Calculations on LiZnSiPN4 [I-4] with r2SCAN+rVV10 yield a ΔE_f of -1.02 eV per atom.
Calculations on CaZn₃ [P6₃/mmc, No. 194] with DFT (PBE) yield a ΔE_f of -0.20 eV per atom.
With r2SCAN+rVV10, we obtain for CdSb2Te4 [R-3m] a ΔE_f of -0.22 eV per atom.
Calculations on Tl3BiCu2Te4 [C2/m] with r2SCAN+rVV10 yield a ΔE_f of -0.22 eV per atom.
Calculations on Cs₂HfBrCl₅ [Cm, No. 8] with DFT (r2SCAN) yield a ΔE_f of -2.26 eV per atom.
Calculations on CuPN2 [I-42d] with hybrid DFT (HSE06) yield a ΔE_f of -0.26 eV per atom.
Calculations on Li9Zn2P2F7 [P4/nmm] with DFT (r2SCAN) yield a ΔE_f of -2.38 eV per atom.
With hybrid DFT (HSE06), we obtain for antiperovskite rubidium auride oxide [Pm-3m, No. 221] a ΔE_f of -0.62 eV per atom.
Calculations on ZrGa₂ [Cmmm, No. 65] with r2SCAN+rVV10 yield a ΔE_f of -0.64 eV per atom.
Calculations on Na2HfF6 [P321] with DFT (r2SCAN) yield a ΔE_f of -3.64 eV per atom.
With DFT (r2SCAN), we obtain for ZnBe₂N₂ [I4/mmm, No. 139] a ΔE_f of -0.80 eV per atom.
With r2SCAN+rVV10, we obtain for Rb4O(CN2) [C2/m] a ΔE_f of -0.75 eV per atom.
Calculations on La₃InAl₂H₁₈ [P-3, No. 147] with r2SCANh yield a ΔE_f of -0.37 eV per atom.
Calculations on Mg₆NiGa₂ [P-62m, No. 189] with DFT (PBE) yield a ΔE_f of -0.15 eV per atom.
Calculations on Ag₃O [P6₃/mcm, No. 193] with DFT (r2SCAN) yield a ΔE_f of 0.06 eV per atom.
Calculations on LiGeAsTe₃ [P3m1, No. 156] with r2SCAN+rVV10 yield a ΔE_f of -0.27 eV per atom.
Calculations on CaTiO₂ [P-6m2, No. 187] with DFT (r2SCAN) yield a ΔE_f of -2.83 eV per atom.
Calculations on CsInSi₂S₆ [I4/mcm, No. 140] with r2SCAN+rVV10 yield a ΔE_f of -0.92 eV per atom.
Calculations on Sn₃SeS₂ [P3₁, No. 144] with DFT (r2SCAN) yield a ΔE_f of -0.40 eV per atom.
Calculations on K₂GeCl₄F₂ [C2/m, No. 12] with DFT (r2SCAN) yield a ΔE_f of -2.05 eV per atom.
Calculations on SrCuGe [P-6m2] with DFT (r2SCAN) yield a ΔE_f of -0.46 eV per atom.
Measurements on LaSb (Fm-3m) find a formation enthalpy of -261.1 kJ/mol (300 K, direct-reaction isoperibol calorimetry). Calculations on rock-salt LaSb [Fm-3m] with r2SCAN+rVV10 yield a ΔE_f of -1.52 eV per atom.
Calculations on Ca₂Rh₃Si [R-3m, No. 166] with DFT (r2SCAN) yield a ΔE_f of -0.74 eV per atom.
Calculations on SrIn₇ [P4/mmm, No. 123] with DFT (r2SCAN) yield a ΔE_f of -0.18 eV per atom.
With hybrid DFT (HSE06), we obtain for monoclinic GaAlO3 [C2/m] a ΔE_f of -2.56 eV per atom.
With DFT (r2SCAN), we obtain for LiMgCdIn [F-43m, No. 216] a ΔE_f of -0.21 eV per atom.
Measurements on Mg3Sb2 (P-3m1) find a formation enthalpy of -240 kJ/mol (298 K, thermochemical tables). Calculations on Mg3Sb2 [P-3m1] with DFT (r2SCAN) yield a ΔE_f of -0.50 eV per atom.
Calculations on SrPdP [P6₃/mmc, No. 194] with DFT (r2SCAN) yield a ΔE_f of -1.12 eV per atom.
Calculations on β-zirconium nitride iodide with r2SCAN+D4 yield a ΔE_f of -1.65 eV per atom.
Calculations on Zr2SeS2 [Cc] with DFT (r2SCAN) yield a ΔE_f of -1.74 eV per atom.
With DFT (r2SCAN), we obtain for samarium arsenate (SmAsO₄) [I4₁/a, No. 88] a ΔE_f of -2.59 eV per atom.
With hybrid DFT (HSE06), we obtain for CuHgAlSe₃ [Cm, No. 8] a ΔE_f of -0.63 eV per atom.